Computed values

compound, space group, case, method, result, observed
Br2CdI2Pb, C2/m, "freestanding sheet, 1 layer", rVV10, average electron effective mass 0.71 m_e, -
GeMg2O4, Fd-3m, -, DFT (PBEsol), mean clamped-ion dielectric constant 3.380; long-wavelength index of refraction (isotropic average) 1.839; birefringence (ne − no) 0.000, "refractive index 1.769 (powder, at 589 nm, grain immersion in white light)"